- CdHgSTe (space group P3m1): Stillinger-Weber (force field) softest optical mode frequency at q = 0 (negative if unstable) 60.08 cm⁻¹
- orthorhombic Cd$_3$Se$_2$S (010) surface (space group Cmc2$_1$), 11.0 Å thick film: PBEsol E$_{vac}$ − E$_{CBM}$ 4.5 eV
- orthorhombic FeCoB (110) surface (space group Fmmm), 5.3 Å thick film: PBEsol electronic density of states near the Fermi level (within about 0.2 eV) 0.905 states/eV per atom, spin polarization near E$_F$ -43.19 %, maximum site-projected spin moment 2.680 μB
- tetragonal BPS$_4$ (boron thiophosphate) (space group I$\bar{4}$), (100)-oriented surface, 7.9 Å thick film: r2SCAN ionization potential 5.8 eV
- orthorhombic ordered Hf$_{0.5}$Ti$_{0.5}$N (001) surface (space group Pmmn), 6.2 Å thick film: r2SCAN+SOC (remark: doubtful: it includes the strain energy of another functional's geometry) γ$_{surf}$ 3.0 J/m²
- monoclinic Bi$_3$Sb$_3$SeS$_2$Te$_6$ (space group Cm): MACE-MPA-0+D3(BJ) (machine-learned potential) E$_{form}$ -0.3 eV per atom
- MnPd4Zn (space group P21/m): PBE (remark: not the ground state) length of lattice vector a 5.434 Å, lattice parameter b 4.150 Å, c 7.972 Å
- CuAlTe2 (space group I-42d), (110) surface, 8.6 Å film: PBE γ$_{surf}$ 0.3 J/m²
- 4H-SiC (space group P63mc), neutral C interstitial, 32-atom cell, C-rich: PET-OMat-S (machine-learned potential) energy of formation 6.0 eV
- orthorhombic ZrO$_2$ (zirconia) (space group Pca2$_1$), (100)-oriented surface, 7.9 Å thick film: HSE06@PBE E$_{vac}$ − E$_{CBM}$ 3.0 eV; vs experimental value: ZrO2 (phase not stated): electron affinity 2.5 eV
- trigonal Pb$_4$C$_3$Ge (space group P3m1): PBE length of lattice vector a 3.918 Å, c 13.44 Å, crystal density 8.712 g/cm^3, mean distance to the closest neighbouring atom 2.384 Å, shortest interatomic contact 2.316 Å
- HgPbPt10Si2 (space group #47): PBEsol (remark: doubtful) electronic density of states near the Fermi level (within about 0.4 eV) 0.431 states/eV per atom
- WMoS2Se2 (space group P3m1), Br substituting for S (next to 3 Mo), 1 in 8: PBE+D3(BJ) (remark: doubtful) total magnetic moment per cell 0.117 μB, maximum site-projected spin moment 0.032 μB
- ε-indium monoselenide, ultrathin sheet, 2 layers thick: r2SCAN E$_{vac}$ − E$_{CBM}$ 4.5 eV; vs experimental value: InSe (layered, R3m): electron affinity 4.45 eV (few layers)
- monoclinic ordered ZrS$_{0.5}$Se$_{1.5}$ (space group Cm), ultrathin sheet, 3 layers thick: revTPSS (remark: doubtful) electron band mass 0.42 mₑ
- monoclinic In$_2$AlN$_3$ (space group Cm), neutral V$_{\mathrm{N}}$ (site 3 of 6), 24 atoms per supercell: PBE+D3 computed width of the largest electronic gap close to E$_F$ 1.097 eV, computed electronic gap between occupied and empty levels 0.000 eV
- MgSiO3 (space group C2/m), (100) surface, 20.7 Å film: PBE ionization potential 6.5 eV
- ordered GaSe$_{0.625}$S$_{0.375}$, ultrathin sheet: r2SCAN (remark: doubtful) hole conductivity effective mass (directional harmonic mean) 3.016 mₑ
- hexagonal MoRu (11$\bar{2}$0) surface (space group P$\bar{6}$m2), 9.6 Å thick film: PBEsol mean distance to the closest neighbouring atom 2.583 Å, slab thickness d between the centres of the outermost atoms 7.956 Å, shortest interatomic contact 2.537 Å
- monoclinic Al$_7$Ga$_2$P$_3$As$_6$ (space group Cm): PBE+D3 (remark: doubtful: it includes the strain energy of another functional's geometry) E$_{form}$ -0.5 eV per atom
- tetragonal Ni$_2$TlS$_2$ (101) surface (space group I4/mmm), 10.7 Å thick film: LDA work function φ 5.0 eV
- TiSSe (space group P63mc): PET-OMat-S (machine-learned potential) (remark: doubtful: it includes the strain energy of another functional's geometry) E$_{form}$ -1.2 eV per atom
- orthorhombic TiVO$_4$ (010) surface (space group Cmmm), 13.2 Å thick film: MACE-MPA-0 (machine-learned potential) γ$_{surf}$ 0.3 J/m²
- monoclinic Al$_5$InN$_6$ (space group P2/m), neutral V$_{\mathrm{N}}$ (site 3 of 4), 24 atoms per supercell: LDA computed width of the largest electronic gap close to E$_F$ 1.936 eV, computed electronic gap between occupied and empty levels 0.000 eV
- monoclinic Pt$_2$Te$_3$ (space group C2/m), neutral Pt$_{\mathrm{i}}$, 30-atom host supercell, Pt-rich regime: PBE+D3(BJ) energy of formation 0.9 eV
- rhombohedral Al$_7$P$_2$As$_5$ (space group R3m), Be$_{\mathrm{Al}}$ (site 1 of 7), 1/21 substitution: PBE computed width of the largest electronic gap close to E$_F$ 1.266 eV, computed electronic gap between occupied and empty levels 0.000 eV
- tetragonal LiO$_4$I (space group I4$_1$/a), ultrathin sheet, 2 layers thick: PBE+D3(BJ) mean distance to the closest neighbouring atom 1.843 Å, z$_{max}$ − z$_{min}$ of the atomic positions 4.987 Å, mean interlayer d-spacing 2.987 Å
- rhombohedral CoSnCl$_6$ (space group R3), ultrathin sheet, 1L nanosheet: LDA (remark: doubtful: it includes the strain energy of another functional's geometry) E$_{form}$ -0.9 eV per atom
- Al4PAs3 (space group Cm), (010) surface, 9.9 Å film: LDA ionization potential 5.7 eV
- trigonal ordered Sn$_{0.5}$Ge$_{0.5}$Se$_2$ (space group P$\bar{3}$m1), Ga$_{\mathrm{Sn}}$, 1/4 substitution: PBE+D3(BJ) (remark: doubtful) electronic density of states near the Fermi level (within about 0.4 eV) 0.355 states/eV per atom
- monoclinic ordered Cd$_{0.75}$Hg$_{0.25}$Se (space group Pm): PBE+D3(BJ) (remark: doubtful: it includes the strain energy of another functional's geometry) E$_{form}$ -0.4 eV per atom
- rhombohedral PbHgSTe (space group R3m), neutral Pb$_{\mathrm{Hg}}$, 32 atoms per supercell: PBE+D3 computed electronic gap between occupied and empty levels 0.000 eV